Calculated properties

## Ba2LaRuO6 (R-3), -1.5% biaxial strain in the (0001) plane
HLE17 results
remark: not the ground state
highest spin magnetic moment among all atomic sites: 2.120 μB
observed: unstrained Ba2LaRuO6 (P-1): ordered moment = 1.96 μB (powder, for Ru, neutron diffraction)

## monoclinic BaMnOS (P2₁/m), on the lattice of BaCoSO
r2SCAN results
remark: doubtful: two programs disagree under PBEsol
highest spin magnetic moment among all atomic sites: 3.827 μB

## tetragonal Al₂MnTe₄ (I-42m), +3.38% shear strain between [001] and [110]
mTASK results
highest spin magnetic moment among all atomic sites: 4.588 μB

## LiCo2GaO4 (I-42m)
mBJ results
remark: not the ground state
highest spin magnetic moment among all atomic sites: 2.749 μB